Within HSE06, Rh3PtAl4 (space group Pmmm) is found to have a volume of 13 Å³ per atom.

AgAu3Al4 (space group I4mm) was studied in EAM (force field) (remark: doubtful: it relaxed to a cell whose proportions differ from the given one's by over 8%), where its volume equals 17 Å³ per atom.

Within PBEsol, SrAuZn2Ga (space group Imm2) is found to have a volume of 20 Å³ per atom.

Within r2SCAN, Hf2TiGeO8 (space group C222) is found to have a volume of 12 Å³ per atom.

Within HISS, ThSi2-type YSi2 (space group I4_1/amd) ([100] axis strained uniaxially by -3%) is found to have a volume of 19 Å³ per atom. In experiments on unstrained YSi2 (P6/mmm), the volume is 17.53 Å³/atom (diffraction).

Within r2SCAN, TaPt8 (space group I4/mmm) is found to have a volume of 15 Å³ per atom.

Au2AgZn (space group P4/mmm) was studied in r2SCAN, where its volume equals 16 Å³ per atom.

Within SevenNet-l3i5 (machine-learned potential), K5InO2S (space group P4/mmm) is found to have a volume of 29 Å³ per atom.

ScZrSi2As2 (space group P4mm) was studied in PBEsol, where its volume equals 18 Å³ per atom.

Within PBEsol, La5Au (space group P4/mmm) is found to have a volume of 31 Å³ per atom.

Ge3Si2C (space group P3m1) (+1.6% biaxial strain in the (11-20) plane) was studied in LDA, where its volume equals 18 Å³ per atom.

WPt (space group P-1) was studied in r2SCAN, where its volume equals 15 Å³ per atom.